{"compound": "Co₂Ta", "space_group": "#227", "system": "(001) in-plane biaxial strain of -0.75%", "method": "HSE06", "net magnetic moment μ [μ_B/atom]": 0.74}
{"compound": "ScIn2SiTe2", "space_group": "C2/c", "system": "at 1 GPa", "method": "r2SCAN", "computed Eg [eV]": 0.00}
{"compound": "Bi₂In₄SeS", "space_group": "#119", "method": "rev-vdW-DF2", "density of states within about 0.2 eV of the Fermi energy [states/eV per atom]": 0.320}
{"compound": "AlGaBP₃", "space_group": "#8", "method": "r2SCAN", "bulk elastic modulus [GPa]": 106}
{"compound": "ZrWGe", "space_group": "P4/nmm", "method": "MACE-MPA-0 (machine-learned potential)", "enthalpy of formation [eV/atom]": -0.47}
{"compound": "Ba₂SiGeTe₆", "space_group": "#2", "system": "P1̄ ordering, 100% unlike pairs", "method": "r2SCAN", "E − E(P1 ordering) [meV/atom]": -0.299}
{"compound": "C₂₄H₁₂B₂N₄S₄", "space_group": "#2", "method": "r2SCAN+D3(BJ)", "lattice parameter a [Å]": 7.810, "cell length b [Å]": 8.370, "c [Å]": 9.544, "volumetric mass density [g/cm³]": 1.503, "average nearest-neighbor distance [Å]": 1.232, "d_min(C–first shell) [Å]": 1.081, "lab value": "a = 7.862, b = 8.386, c = 9.745 Å (173 K, X-ray diffraction, on the paper's own axes)"}
{"compound": "Ni₃Mg₂Si", "space_group": "#166", "system": "uniaxial strain ∥ [0001]: -3%, transverse dimensions constant", "method": "vdW-DF-C09", "density of states within about 0.2 eV of the Fermi energy [states/eV per atom]": 0.352}